Calculated properties

formula; symmetry; case; experiment; functional; remark; calculated band gap [eV]
rhombohedral Rh2Cu2Zn3; R-3m, rhombohedral; (0001) slab, 6.0 Å thin film; -; hybrid DFT (HSE06); -; 0.00
trigonal CaMg2PBi; P3m1, trigonal; (11-20) slab, 8.9 Å thin film; -; HISS; -; 1.61
orthorhombic TiTaAl4; Cmcm, orthorhombic; (010) slab, 18.2 Å thin film; -; DFT (r2SCAN); -; 0.00
NiIn6Bi2; P-62m; (10-10) surface, 13.8 Å film; -; hybrid DFT (HSE06); -; 0.00
monoclinic GaAl2N3; C2/m, monoclinic; (100) slab, 12.3 Å thin film; GaAl2N3 (alloy, P63mc): band gap 4.87 eV (film, optical transmittance and reflectance); DFT (PBEsol); -; 1.79
trigonal GaSiO3; P-31m, trigonal; (11-20) slab, 7.0 Å thin film; -; DFT (r2SCAN); -; 3.83
rhombohedral CaHgI2; R-3m, rhombohedral; (11-20) slab, 15.4 Å thin film; -; hybrid DFT (HSE06); -; 3.97
InBiTe2; Cm; -; -; DFT (r2SCAN); -; 0.43
CdHg2Se2Te; Cmc21; (100) surface, 6.6 Å film; -; hybrid DFT (HSE06); -; 2.21
monoclinic ZnGa4Al5; P2/m, monoclinic; (110) slab, 4.1 Å thin film; -; hybrid DFT (HSE06); -; 0.00
tetragonal CeNi2Si2; I4/mmm, tetragonal; (100) slab, 4.0 Å thin film; bulk CeNi2Si2 (I4/mmm): band gap 0 eV (a metal, no gap); DFT (r2SCAN); -; 0.00
hexagonal Pd2AsTe; P-6m2, hexagonal; (11-20) slab, 4.0 Å thin film; -; HSEsol; -; 0.00
trigonal HfTaCN; P3m1, trigonal; -; -; r2SCAN+D3(BJ); -; 0.00
rhombohedral CuGePS; R3m, rhombohedral; -; -; DFT (LDA); -; 0.00
hexagonal MnS2; P63mc, hexagonal; 2D form, 2-layer slab; bulk MnS2 (Pa-3): band gap 2.0 eV (approximate value quoted from Zhou et al.); MS1; doubtful: so small a gap may close between the k-points; 0.08
cubic MnAl; Pm-3m, cubic; (110) slab, 18.5 Å thin film; -; hybrid DFT (HSE06); -; 0.00
monoclinic MgPbSSe; P2/m, monoclinic; -; -; hybrid DFT (HSE06); -; 1.22
cubic YPdNiIn; F-43m, cubic; (110) slab, 7.0 Å thin film; -; HSEsol+SOC; -; 0.00
monoclinic SrCoTeO5; C2/c, monoclinic; (010) slab, 9.4 Å thin film; -; hybrid DFT (HSE06); -; 2.59
tetragonal La2Rh2Pd; P4/mbm, tetragonal; -; -; hybrid DFT (HSE06); -; 0.00
monoclinic LaRhGe; C2/m, monoclinic; (010) slab, 8.8 Å thin film; -; DFT (r2SCAN); -; 0.00
hexagonal Nb2CN; P-6m2, hexagonal; -; -; v2-sregTM; -; 0.00
orthorhombic Na3Ba2SrAsSb2; Amm2, orthorhombic; -; -; MS0; -; 1.27
SrMgZn2Ge2; -; (11-20) film, about 9 Å thick (on the ordered crystal's own axes), with In for the outermost Zn; -; hybrid DFT (HSE06); -; 0.00